manganite (MnO(OH))
functional: GGA-PBE
volume: 8.7 Å³/atom
lab value: volume = 8.45 Å³/atom (diffraction)

monoclinic NaSbS2 in C2/c
functional: r2SCAN+rVV10
volume: 23.6 Å³/atom
lab value: NaSbS2 (P-1): volume = 23.95 Å³/atom (diffraction)

RbCaF3 in Pm-3m
functional: GGA-PBE
calculated least direct gap: 6.56 eV
lab value: band gap = 10.8 eV (perovskite, impurity luminescence excitation spectrum)

barium iron osmium oxide (Ba₃FeOsO₇) in Cm, #8
functional: r2SCAN+U
remark: the magnetic order is undecided
magnetic moment: 0.17 μB/atom